At the DFT (LDA) level, Sc2Ni3 [Cmce] shows a volume per atom of 14 A^3/atom.
According to rVV10, C24H14N2O2S2 [P2_1/c] has a volume per atom of 10 A^3/atom. Experiment gives it a volume of 10.27 Å³/atom (100 K, diffraction).
According to DFT (LDA), PbGeO3 [Pmmn] has a volume per atom of 13 A^3/atom. In the lab, PbGeO3 (R-3) shows a volume of 17.08 Å³/atom (293 K, diffraction).
At the DFT-r2SCAN level, Ag2TlNbO4 [I-42m] (remark: doubtful: it relaxed to a cell whose proportions differ from the given one's by over 8%) shows a volume per atom of 17 A^3/atom.
At the PET-OMAD-S+D3(BJ) (machine-learned potential) level, monoclinic ferrocene (C10H10Fe) (under 1 GPa) shows a volume per atom of 8 A^3/atom.
According to rVV10, C2N2S2Se [Pnma] (under 0.5 GPa) has a volume per atom of 19 A^3/atom. Experimentally, C2N2S2Se (Pnma) at ambient pressure has a volume of 20.37 Å³/atom (diffraction).
According to DFT-PBEsol, ramsdellite-type titanium(IV) oxide (-1% biaxial strain parallel to (100)) has a volume per atom of 11 A^3/atom. In experiments on unstrained TiO2 (Pnma), the volume is 11.43 Å³/atom (diffraction).
According to PET-OMat-S (machine-learned potential), ZrNi2Al5 [I4/mmm] has a volume per atom of 15 A^3/atom.
According to GFN1-xTB (tight binding), Si3GeSn2 [P3m1] (-3% biaxial strain parallel to (0001)) has a volume per atom of 25 A^3/atom.
According to DFT-PBEsol, SrCu4Sn2 [I4/mcm] (-1.2% biaxial strain in the (001) plane) has a volume per atom of 18 A^3/atom.
At the DFT-PBEsol level, Fe6GaGe [P4/mmm] (+1.5% biaxial strain parallel to (001)) shows a volume per atom of 12 A^3/atom.
According to DFT-PBEsol, MgBi2O4 [C2/m] (under 3 GPa) has a volume per atom of 14 A^3/atom.
According to DFT-PBEsol, CoCu3Al6 [P3m1] has a volume per atom of 14 A^3/atom.
According to vdW-DF3-opt2, RbLiCdSe2 [I-4m2] has a volume per atom of 26 A^3/atom.
According to DFT-r2SCAN, AgCuAu2Sn2 [Immm] (-2% strain applied along the [100] axis) has a volume per atom of 19 A^3/atom.
At the DFT-HSE06 level, Li2CaMgF6 [R3] shows a volume per atom of 11 A^3/atom.